DFT results

Within PBE, GaAlAsBi (space group #160) (under biaxial strain of +0.5% in the (11-20) plane) is found to have a calculated band gap of 0.00 eV.

Within AM05, AuZn<sub>3</sub> intermetallic (space group #187) (lattice fixed to that of AuCu<sub>3</sub>) is found to have a calculated band gap of 0.00 eV. Experiment gives unstrained AuZn3 (primitive cubic, Pm-3n) a band gap of 0 eV (a metal, no gap).

Within PBEsol, manganese sulfide (MnS) (space group #119) (under biaxial strain of -1% in the (001) plane) is found to have a calculated band gap of 0.69 eV.

orthorhombic ZnGeN2 (space group Pna21) was studied in B3LYP, where its calculated band gap equals 3.37 eV. Measurements on it find a band gap of 3.2 eV.

lanthanum bismuth aluminum oxide (La<sub>2</sub>BiAlO<sub>6</sub>) (space group #87) was studied in WC, where its calculated band gap equals 1.71 eV.

Within PBEsol, rutile GeO2 (space group P42/mnm) is found to have a calculated band gap of 1.14 eV. As measured, it has a band gap of 4.68 eV (rutile).

Within optB88-vdW, Pb2SbAuTe5 (space group P3m1) is found to have a calculated band gap of 0.00 eV.

Within HSE06@PBE, Ruddlesden-Popper Ba<sub>2</sub>PbO<sub>4</sub> ([001], [110] shear strain component = +5.4%) is found to have a calculated band gap of 2.23 eV. Experiment gives unstrained Ba2PbO4 (I4/mmm) a band gap of 1.45 eV (powder, diffuse reflectance).